GaScO3 (R32, #155) was studied in r2SCAN (remark: without LO-TO splitting), where its ω_max(Γ) equals 665 cm⁻¹.
Within SevenNet-l3i5 (machine-learned potential), TaMoCSi (R3m, #160) (remark: without LO-TO splitting) is found to have an ω_max(Γ) of 490 cm⁻¹.
Within MACE-MPA-0 (machine-learned potential), Ni3Co4Cu (P-4m2, #115) (remark: without LO-TO splitting) is found to have an ω_max(Γ) of 256 cm⁻¹.
Within PET-OMat-S (machine-learned potential), AlB2-type Ni2Th (remark: without LO-TO splitting) is found to have an ω_max(Γ) of 224 cm⁻¹.
NiAuO2 (P-4m2, #115) was studied in PET-OMat-S (machine-learned potential) (remark: without LO-TO splitting), where its ω_max(Γ) equals 627 cm⁻¹.
ordered LiI0.5Br0.5 (P4/mmm, #123) was studied in r2SCAN (remark: without LO-TO splitting), where its ω_max(Γ) equals 257 cm⁻¹.
SnCd2S2Te (Imm2, #44) was studied in PET-OMat-S (machine-learned potential) (remark: without LO-TO splitting), where its ω_max(Γ) equals 182 cm⁻¹.
Within PET-OMAD-S (machine-learned potential), cubic potassium antimonide (at 1 GPa) (remark: without LO-TO splitting) is found to have an ω_max(Γ) of 124 cm⁻¹.
Sn4CuAg3 (P-3m1, #164) was studied in PET-OMat-S (machine-learned potential) (remark: without LO-TO splitting), where its ω_max(Γ) equals 177 cm⁻¹.
Within GFN1-xTB (tight binding), ordered BeSe0.75S0.25 (P-43m, #215) (-1% biaxial strain in the (111) plane) (remark: without LO-TO splitting) is found to have an ω_max(Γ) of 650 cm⁻¹.
Within MACE-MPA-0 (machine-learned potential), FeSi-type osmium monosilicide (P213, #198) (+1% biaxial strain in the (111) plane) (remark: without LO-TO splitting) is found to have an ω_max(Γ) of 473 cm⁻¹.
Within r2SCAN, zinc-blende aluminum antimonide (remark: without LO-TO splitting) is found to have an ω_max(Γ) of 315 cm⁻¹. In experiments on it, the highest zone-centre phonon is 319 cm⁻¹ (infrared reststrahlen reflectivity).
Within PBE, MoReO6 (P4mm, #99) (remark: without LO-TO splitting) is found to have an ω_max(Γ) of 910 cm⁻¹.
pyrite-type ruthenium ditelluride was studied in PET-OMat-S (machine-learned potential) (remark: without LO-TO splitting), where its ω_max(Γ) equals 219 cm⁻¹. As measured, it has a highest zone-centre phonon of 247 cm⁻¹ (single crystal, 80 K, far-infrared reflectance peak).
Within PBEsol, Ti2ZrSi2 (I4/mmm) (remark: without LO-TO splitting) is found to have an ω_max(Γ) of 509 cm⁻¹.
beta-silicon nitride (+2.4% biaxial strain in the (0001) plane, other dimensions held) was studied in non-SCC DFTB (tight binding) (remark: without LO-TO splitting), where its ω_max(Γ) equals 1028 cm⁻¹. Experiment gives unstrained Si3N4 (P63/m) a highest zone-centre phonon of 1047 cm⁻¹ (Raman).
Within PBE, zinc-blende GaAs (F-43m) (+0.8% uniaxial strain along [110]) (remark: without LO-TO splitting) is found to have an ω_max(Γ) of 250 cm⁻¹. Experimentally, unstrained GaAs (F-43m) has a highest zone-centre phonon of 269.1 cm⁻¹ (polycrystal, 295 K, micro-Raman).
Within LDA, SnSi2Ge3 (I-4m2, #119) (remark: without LO-TO splitting) is found to have an ω_max(Γ) of 391 cm⁻¹.
Within GFN1-xTB (tight binding), zinc-blende AlP (F-43m) (+2.4% biaxial strain in the (110) plane, other dimensions held) (remark: without LO-TO splitting) is found to have an ω_max(Γ) of 346 cm⁻¹. In the lab, unstrained AlP (F-43m) shows a zone-centre TO phonon of 54.6 meV (300 K).
MoTaTi (Imma, #74) was studied in EAM (force field) (remark: without LO-TO splitting), where its ω_max(Γ) equals 442 cm⁻¹.
Within SevenNet-l3i5 (machine-learned potential), MgCu2SiO4 (P-3m1, #164) (remark: without LO-TO splitting) is found to have an ω_max(Γ) of 762 cm⁻¹.
Within PBEsol+D3(BJ), wurtzite gallium antimonide (remark: without LO-TO splitting) is found to have an ω_max(Γ) of 234 cm⁻¹. In the lab, GaSb (F-43m) shows a highest zone-centre phonon of 226 cm⁻¹ (by Raman scattering, on a bulk sample).
Within PET-OMAD-S (machine-learned potential), Sr2N (R-3m) (remark: without LO-TO splitting) is found to have an ω_max(Γ) of 350 cm⁻¹.
CsAg2In2As3 (P-4m2) was studied in SevenNet-0 (machine-learned potential) (remark: without LO-TO splitting), where its ω_max(Γ) equals 166 cm⁻¹.